Formula; Symmetry; System; Functional; Remark; Result; experimental value
Br3CaRb; Pm-3m; -; SevenNet-0 (machine-learned potential); without LO-TO splitting; top optical phonon 188 cm-1; -
O4TiZr; Cmmm; (001) plane strained biaxially by -0.5%; rigid-ion Morse (force field); -; "energy relative to the unstrained cell 0.851 meV/atom; mean in-plane stress, positive in tension -2.367 GPa"; -
Co3Mn; Pm-3m; -; MACE-MPA-0 (machine-learned potential); -; volume 11.2 Å³/atom; -
GeC3O8; C2; +3% uniaxial strain along [100], other dimensions held; DFT-PBEsol; -; mean electron mass 0.88 m_e; -
zinc-blende AlAs; F-43m; -; DFT-r2SCAN; -; energy of formation -0.63 eV/atom; formation enthalpy -116.3 kJ/mol (cubic, 298 K)
Ag2AlPd; F-43m; -; DFT-PBEsol; -; lowest optical phonon at the zone centre (negative if imaginary) 126.0 cm⁻¹; -
Cd3Se4Zn; Pm; -; Stillinger-Weber (force field); -; volume 26.4 Å³/atom; -
pre-perovskite PbTiO3; I4/m; +1.2% biaxial strain in the (001) plane; DFT-PBEsol; -; "energy relative to the unstrained cell 0.966 meV/atom; mean in-plane stress, positive in tension 0.983 GPa"; -
CrMnO8V2; C2/m; -; SCAN; -; theoretical band gap 0.21 eV; -
LaMnO6Te; Cc; -; DFT-r2SCAN; -; net moment 0.45 μB/atom; -
Ga3N8Sc2Y3; Cm; at the lattice parameters of Y3Sc2In3N8; HSEsol; -; theoretical smallest direct gap 2.286 eV; -
AlLa3O6; Amm2; -; DFT-PBE; -; energy of formation -3.26 eV/atom; -
alpha-MoSi2; -; external pressure of 12 GPa; PET-OMAD-S (machine-learned potential); -; volume 12.6 Å³/atom; MoSi2 (I4/mmm) at ambient pressure: volume 13.42 Å³/atom (diffraction)
C1b MnPtSb; -; -; DFT-PBE; -; "density of states within about 0.2 eV of the Fermi level 0.326 states/eV per atom; mean Fermi velocity 6.994 10⁵ m/s; spin polarisation near the Fermi level 52.45 %; largest spin moment on one atom 4.140 μB"; ordered moment 4.02 μB (for Mn, XMCD sum rules)
AlGa2P3; I-4m2; (110) plane strained biaxially by +1%; DFT-PBE; -; theoretical smallest direct gap 1.804 eV; -
AsGa3In4Sb6; R3m; -; LAK; doubtful: it includes the strain energy of another functional's geometry; energy of formation -0.28 eV/atom; -